DFT results

Within SevenNet-l3i5 (machine-learned potential), Sc₄CS₂ in Cmmm, orthorhombic is found to have an enthalpy of formation of -1.3 eV per atom. Within SG4, LaCuAl₆ in P4/mmm, tetragonal is found to have an enthalpy of formation of -0.3 eV per atom. Within hybrid DFT (HSE06), HgPb₂Br₄ in C2/m, monoclinic is found to have a calculated VBM–CBM gap of 2.1 eV. Within DFT-PBEsol, YGeNO₂ in Imma, orthorhombic is found to have a hole effective mass (harmonic mean over directions) of 0.724 m_0. Within PET-OMat-S (machine-learned potential), AlIn₃NP₃ in Cm, monoclinic is found to have a maximum phonon frequency at Γ (simulation cell) of 640.7 cm-1 and an energy relative to the composition-weighted average of In₄NP₃ and Al₄NP₃ in their Cm forms of -33.19 meV atom⁻¹. Within DFT (r2SCAN), lonsdaleite (C) (remark: without LO-TO splitting) is found to have a highest optical phonon frequency at Γ of 1328 cm-1. Experiment gives C (diamond, Fd-3m) a highest zone-centre phonon of 1332.3 cm⁻¹ (Raman). ScInS₂ in R3̄m, rhombohedral was studied in DFT-PBEsol, where its bulk modulus B_0 equals 54 GPa. 2H-YCuO₂ in P6₃/mmc, hexagonal (-0.8% biaxial strain in the (10-10) plane) was studied in WC, where its average volume per atom equals 15 Å3/atom. HfPd₂Si in P6₃/mmc, hexagonal was studied in DFT (LDA), where its density of electronic states g(E) within roughly 0.2 eV on either side of the Fermi level equals 0.644 states/eV per atom. Mg₂ZrN₂ in P3̄m1, trigonal was studied in DFT-PBEsol, where its density of electronic states g(E) within roughly 0.2 eV on either side of the Fermi level equals 0.252 states/eV per atom. Within MACE-MPA-0 (machine-learned potential), Mo₂CuRh in I4/mmm, tetragonal is found to have a bulk modulus B_0 of 247 GPa. Cs₂KZrOBr₅ in I4mm, tetragonal was studied in hybrid DFT (HSE06), where its calculated VBM–CBM gap equals 4.1 eV. ScZrRu₂ in P4/mmm, tetragonal was studied in DFT-PBEsol, where its Debye temperature from elastic wave velocities equals 405.1 K. Within DFT-PBEsol, Co₃Rh in Pm3̄m, cubic is found to have a Debye temperature from elastic wave velocities of 487.9 K. ScTiN in P3m1, trigonal was studied in DFT-PBEsol, where its average volume per atom equals 14 Å3/atom. TiAuGa2 in P4/mmm was studied in DFT (r2SCAN), where its density of electronic states g(E) within roughly 0.2 eV on either side of the Fermi level equals 0.451 states/eV per atom and its average v_F equals 5.249 10⁵ m/s. InAlSb2 in P3m1 (+3% biaxial strain in the (11-20) plane) was studied in HSE12s, where its calculated min. direct gap equals 0.492 eV. Cd₃STe₂ in Imm2, orthorhombic (-3% biaxial strain in the (001) plane, other dimensions held) was studied in Stillinger-Weber (force field), where its strain energy equals 18.43 meV atom⁻¹ and its avg. in-plane stress (+ = tension) equals -3.381 GPa. Within DFT (r2SCAN), Ga4AlN5 in I-4m2 (on the lattice of In4AlN5) is found to have a lowest zone-center optical phonon frequency (negative if imaginary) of 98.22 cm-1. Within vdW-DF-cx, SrLaAg2Sn2 in P-3m1 is found to have an average volume per atom of 27 Å3/atom. ScN in P4₂/mnm, tetragonal was studied in DFT (LDA), where its average volume per atom equals 14 Å3/atom. When ScN (Fm-3m) is measured, the volume is 11.39 Å³/atom (diffraction). LaY₂Tl₃S₃TeSe₂ in Cm, monoclinic was studied in DFT (r2SCAN), where its average distance from La to its 6 nearest neighbors equals 2.981 Å and its average distance from Y to its 6 nearest neighbors equals 2.868 Å. Within DD-RSH-CAM+SOC, CdHg₂MgTe₄ in I4̄, tetragonal is found to have a calculated min. direct gap of 1.055 eV. Within TASK, Ga₃PAs₂ in P3m1, trigonal (+1.5% uniaxial strain along [0001], other dimensions held) is found to have a calculated min. direct gap of 1.774 eV. Sr₂MnO₂Cl₂ in I4/mmm, tetragonal (+0.8% uniaxial strain along [001]) was studied in DFT (r2SCAN), where its average volume per atom equals 19 Å3/atom. SbTe5 in P2/m (+2% biaxial strain in the (001) plane) was studied in PET-OMAD-S (machine-learned potential), where its strain energy equals 1.512 meV atom⁻¹ and its avg. in-plane stress (+ = tension) equals 0.316 GPa. Within PET-OMat-S (machine-learned potential), NaMgAs in P4/nmm is found to have an average volume per atom of 23 Å3/atom. In experiments on it, the volume is 23.26 Å³/atom (diffraction). LiZnAsO₄ in I4̄, tetragonal (on the lattice of LiZnPO4) was studied in hybrid DFT (HSE06) (remark: without LO-TO splitting), where its highest optical phonon frequency at Γ equals 860 cm-1. Pb6CdSTe6 in R3m was studied in HISS+SOC (remark: doubtful: this method may have relaxed the cell to another structure than the given one), where its calculated min. direct gap equals 0.830 eV. Rb₂LaBiS₄ in P2/m, monoclinic was studied in SevenNet-l3i5 (machine-learned potential), where its lowest zone-center optical phonon frequency (negative if imaginary) equals 18.73 cm-1. CuBi₂MnO₆ in C2/m, monoclinic was studied in DFT-PBEsol (remark: not the ground state), where its average volume per atom equals 12 Å3/atom. Within hybrid DFT (HSE06), TaAs₂ in P6₄22, hexagonal is found to have a calculated VBM–CBM gap of 0.0 eV.